First-principles data

Compound  Symmetry  System  Method  Mean atomic volume [Å^3/atom]  experiment
tetragonal HgBi₂O₆  P4₂/mnm, tetragonal  -  DFT (PBE)  14.9  -
GaP  -  -  DFT (PBEsol)  20.1  volume = 20.24 Å³/atom (diffraction)
monoclinic Be₂NiZnAl₂  Pm, monoclinic  at a pressure of 12 GPa  DFT (PBE)  11.9  -
tetragonal LaIrSi₃  I4mm, tetragonal  (110) in-plane biaxial strain of -0.75%  vdW-DF-cx  17.9  unstrained LaIrSi3 (I4mm): volume = 18.04 Å³/atom (diffraction)
HfTiSe4  R-3m  at 6 GPa  rev-vdW-DF2  19.4  -
ThCr2Si2-type KNi₂Se₂  I4/mmm, tetragonal  at a pressure of 1.5 GPa  PET-MAD-S 1.6 (machine-learned potential)  19.3  KNi2Se2 (I4/mmm) at ambient pressure: volume = 20.49 Å³/atom (diffraction)
monoclinic ordered Hf₀.₅Zr₀.₅O₂  C2/m, monoclinic  -  DFT (PBE)  11.0  -
orthorhombic SnWO₅  Pmc2₁, orthorhombic  -  MACE-MPA-0 (machine-learned potential)  17.3  -
rhombohedral ScAlO₃  R32, rhombohedral  -1% strain applied along the [0001] axis  rigid-ion Morse (force field)  10.1  unstrained ScAlO3 (Pnma): volume = 9.30 Å³/atom (283 K, diffraction)
Pt2AgZn  P4/mmm  -  DFT-LDA  14.4  -
2H-WSe₂  -  -  DFT-LDA  19.5  volume = 20.26 Å³/atom (diffraction)
tetragonal TaGe₂  I4/mmm, tetragonal  -  DFT-LDA  15.5  TaGe2 (P6222): volume = 15.79 Å³/atom (diffraction)
rhombohedral PtSiCSn  R3m, rhombohedral  -  rev-vdW-DF2  15.4  -
wurtzite CdSe  P6₃mc, hexagonal  -1% strain applied along the [0001] axis  Stillinger-Weber (force field)  27.5  unstrained CdSe (P63mc): volume = 28.05 Å³/atom (diffraction)
hexagonal MnFe₃  P-6m2, hexagonal  -  DFT (PBEsol)  9.9  -
Ga4SeS3  P3m1  -0.8% biaxial strain in the (0001) plane  r2SCAN+D3(BJ)  22.1  -
orthorhombic Rb₂CaSnIBr₅  Pmmm, orthorhombic  -  PET-OMat-S+D3(BJ) (machine-learned potential)  39.1  -
L10 NiCu  -  (100) in-plane biaxial strain of +1.5%  PET-OMAD-S (machine-learned potential)  11.0  -
rhombohedral LaYScAlO₆  R3, rhombohedral  (10-10) in-plane biaxial strain of +0.8%  DFT (PBE)  12.2  -
tetragonal SnS₂  I-42d, tetragonal  -  DFT-LDA  25.2  -
MnAl  Pm-3m  -  DFT-LDA  12.0  -
tetragonal CaCdF₄  P4/mmm, tetragonal  (100) in-plane biaxial strain of -1.6%  DFT (PBE)  13.6  -
trigonal ordered In₀.₂₅Al₀.₇₅N  P3m1, trigonal  -  PET-MAD-S 1.6 (machine-learned potential)  11.6  -
orthorhombic PdIn₂  Immm, orthorhombic  -  DFT-LDA  18.8  -
orthorhombic InI  Cmcm, orthorhombic  -  DFT (r2SCAN)  37.9  volume = 37.20 Å³/atom (diffraction)
trigonal InGa₄YN₆  P3m1, trigonal  -  DFT (PBEsol)  13.0  -
hexagonal ReWTe₄  P-6m2, hexagonal  -  rev-vdW-DF2  26.4  -
tetragonal MgGePb₂N₄  I-4, tetragonal  -  PET-MAD-S 1.6 (machine-learned potential)  15.3  -
tetragonal PbCaTiSnO₆  I-4, tetragonal  -  SevenNet-0 (machine-learned potential)  12.7  -
rhombohedral ordered Ge₀.₆Si₀.₄  R3m, rhombohedral  (0001) in-plane biaxial strain of -2.4%  DFT (PBE)  21.4  -
tetragonal FeCo₃PdNi₃  P-4m2, tetragonal  +2.4% strain applied along the [001] axis  DFT (PBEsol)  11.1  -
rhombohedral Sc₃SbTe₆  R3m, rhombohedral  -  DFT-LDA  28.7  -